Simulation summary

Task: estimate the PBEsol+U result for V2MoO8 (Cmm2) (+0.75% uniaxial strain along [100]).
Answer: volume per atom 12.9 Å^3/atom
As measured, unstrained V2MoO8 (Cmm2) has a volume of 13.18 Å³/atom (diffraction).

Task: estimate the MACE-MPA-0 (machine-learned potential) result for CrRh4 (I4/m, No. 87) (-2% (001) biaxial strain).
Answer: volume per atom 13.5 Å^3/atom

Task: estimate the HSE12s result for Ni3PdSn3 (Cm, No. 8).
Answer: volume per atom 16.3 Å^3/atom

Q: What does GGA-PBEsol give for Zn2GaAl (Pmma) (remark: without LO-TO splitting)?
A: The maximum zone-center phonon frequency (no LO-TO splitting) is 242 cm^-1.